W₂MoSi₆ in C2/m, no. 12 was studied in PET-OMat-S (machine-learned potential), where its atomic volume equals 13.6 A^3/atom. Within PBE, Sc₂GaAl₃N₆ in Cm, no. 8 is found to have an electron band mass of 0.32 m_e. Within HSE06, a freestanding sheet of ordered GeS₀.₅Se₀.₅ is found to have an electron affinity (EA) of 2.96 eV. Within PBE, Cd₃B₂Sn₃C₂ in P6̄m2, no. 187 (+1.6% biaxial strain in (0001), no Poisson relaxation) is found to have a mean distance to the closest neighbouring atom of 2.360 Å, a minimum first-shell coordination distance d_min of C of 2.270 Å and a maximum distance from C to its first-shell neighbors of 2.518 Å. Pb₂Si₃C₃Sn₂ in R3m, no. 160 was studied in SevenNet-0 (machine-learned potential) (remark: without LO-TO splitting), where its highest-frequency Γ mode without LO–TO splitting equals 762 1/cm. Mo₄S₃Se₂Te₃ in Pm, no. 6 was studied in PET-OMAD-S+D3(BJ) (machine-learned potential), where its lowest ω_opt(Γ) (< 0 if imaginary) equals 26.42 1/cm. V₃PdCu₃Mg in P4mm, no. 99 was studied in LDA (remark: doubtful: the average over energy may be far from the value at the Fermi level itself, and can even change the other way), where its electronic DOS in a window of about ±0.2 eV centered on the Fermi energy equals 0.613 states/eV per atom. B2 CoAl in Pm-3m (on the lattice of CoFe) was studied in PET-OMat-S (machine-learned potential), where its shear modulus (VRH average) equals 105.3 GPa, its Young's modulus (Voigt–Reuss–Hill average) equals 265.4 GPa, its elastic stiffness constant C11 equals 271.6 GPa, its elastic stiffness constant C12 equals 140.2 GPa, its elastic stiffness constant C44 equals 144.6 GPa and its νH equals 0.260. In the lab, unstrained CoAl (Pm-3m) shows a Young's modulus of 300 GPa. Te (tellurium) in Pm3̄m, no. 221 was studied in PBEsol, where its electronic DOS in a window of about ±0.2 eV centered on the Fermi energy equals 0.573 states/eV per atom, its avg. Fermi velocity vF equals 15.54 10⁵ m/s and its total-energy difference E − E_P3221 equals 20.01 meV/atom. Within LDA, TaSiGe₂ in P3m1, no. 156 (remark: doubtful: it includes the strain energy of another functional's geometry) is found to have a formation energy from the elements of 0.66 eV per atom. Within PW91, Co₂Ni₃Si₁₀ in I4/mmm, no. 139 is found to have an electronic DOS in a window of about ±0.4 eV centered on the Fermi energy of 0.180 states/eV per atom. In₂GaAlO₆ in Cm, no. 8 (under uniaxial strain of +1.6% in the [010] direction, other dimensions fixed) was studied in HSE06@PBE, where its theoretical minimum direct band gap equals 3.134 eV. Within rev-vdW-DF2, WVS₂Te₂ in P6̄m2, no. 187 is found to have an electronic DOS in a window of about ±0.2 eV centered on the Fermi energy of 0.431 states/eV per atom, a near-EF spin polarization of -26.83 % and a highest spin moment of any atom of 0.682 μ_B. Within PET-OMat-S (machine-learned potential), FePtPdNi in R3m, no. 160 (biaxial ε∥ = +1%, (101̄0) plane) is found to have a ΔE vs. the undeformed cell of 2.461 meV/atom and a mean in-plane stress σ∥ (positive = tensile) of 2.846 GPa. Within PBEsol, ordered Hf₀.₅Zr₀.₅C in R3̄m, no. 166 (biaxial ε∥ = -1.5%, (0001) plane) is found to have an atomic volume of 12.2 A^3/atom. Zr₄CrN₅ in I4/m, no. 87 was studied in LDA (remark: doubtful: it includes the strain energy of another functional's geometry), where its formation energy from the elements equals -2.03 eV per atom. rock-salt YSe in Fm-3m (-2.4% biaxial strain in the (001) plane) was studied in r²SCAN, where its theoretical band gap Eg equals 0.00 eV. In the lab, unstrained YSe (Fm-3m) shows a band gap of 0 eV (a metal, no gap). fluorite-type tin dioxide in Fm3̄m, no. 225 was studied in PBEsol, where its atomic volume equals 11.0 A^3/atom. In the lab, SnO2 (P42/mnm) shows a volume of 11.92 Å³/atom (diffraction). Ta6CN2 in P312 was studied in PET-OMAD-S (machine-learned potential), where its bulk modulus B0 equals 264 GPa. Within PBE, Ti4Si3Ge in P2/m is found to have a formation energy from the elements of -0.51 eV per atom. WHfS₂Te₂ in P6̄m2, no. 187 (biaxial ε∥ = -1%, (0001) plane) was studied in rev-vdW-DF2, where its electronic DOS in a window of about ±0.2 eV centered on the Fermi energy equals 0.511 states/eV per atom. ε-FeSi-type nickel monosilicide (+2.4% biaxial strain in (001), no Poisson relaxation) was studied in PBEsol, where its electronic DOS in a window of about ±0.2 eV centered on the Fermi energy equals 0.350 states/eV per atom, its ΔE vs. the undeformed cell equals 15.34 meV/atom and its mean in-plane stress σ∥ (positive = tensile) equals 8.774 GPa. Within PBEsol, HfW₃Mo₂N₆ in P3̄m1, no. 164 (biaxial ε∥ = +2%, (0001) plane) is found to have an electronic DOS in a window of about ±0.4 eV centered on the Fermi energy of 0.396 states/eV per atom, a ΔE vs. the undeformed cell of 15.57 meV/atom and a mean in-plane stress σ∥ (positive = tensile) of 12.60 GPa. Within PBEsol, Na₂MgGeO₄ in C2/m, no. 12 (biaxial ε∥ = -1.5%, (001) plane) is found to have a maximum distance from Ge to its first-shell neighbors of 1.976 Å and a lattice strain perpendicular to the (001) planes of 0.662 %. BaPbSn2O6 in Amm2 was studied in optB88-vdW (remark: doubtful: the gap is so narrow that the bands may be inverted), where its electron band mass equals 0.19 m_e. Hg₃S₂Te in P3m1, no. 156 was studied in PBE (remark: without LO-TO splitting), where its highest-frequency Γ mode without LO–TO splitting equals 250 1/cm. MgZnSiGeO₆ in R3, no. 146 (+1% [0001] uniaxial strain) was studied in HSE06@PBE, where its theoretical band gap Eg equals 5.15 eV. Within rSCAN, a freestanding sheet of SnPtS₂Se₂ is found to have a mh* (harmonic average over directions) of 0.406 m_e. Within PBE, Li2GaAlTe4 in I-4 is found to have a formation energy from the elements of -0.68 eV per atom. Co3NiSi4 in R3 was studied in PBEsol, where its formation energy from the elements equals -0.69 eV per atom. Au3Cu4 in Imm2 was studied in PBE, where its electronic DOS in a window of about ±0.2 eV centered on the Fermi energy equals 0.267 states/eV per atom. Within rSCAN, GeHfO₄ in Cmmm, no. 65 is found to have a mh* (harmonic average over directions) of 1.723 m_e.